First-principles data

## CdAsO2Br (P1)
HSE06+D3 results
E_form: -1.1 eV/atom

## NaLuSe₂ (R3̄m)
HSEsol results
E_form: -1.9 eV/atom

## KTlSe2 (I-4m2)
r²SCAN+rVV10 results
E_form: -0.8 eV/atom

## Li₂Ca (I4/mmm)
r²SCAN results
E_form: 0.0 eV/atom
measured: Li2Ca (P63/mmc): formation enthalpy -8.1 kJ/mol (by solution calorimetry)

## MoSeO₅ (Cm)
r²SCAN results
E_form: -1.4 eV/atom

## Tl5Se2Br (I4/mcm)
r²SCAN+rVV10 results
E_form: -0.6 eV/atom
measured: formation enthalpy -384.3 kJ/mol (298 K, EMF)

## VN₃S₂Cl₂ (P1̄)
r²SCAN+rVV10 results
E_form: -0.4 eV/atom

## YTh₂As₃ (I4/mmm)
r²SCAN results
E_form: -1.7 eV/atom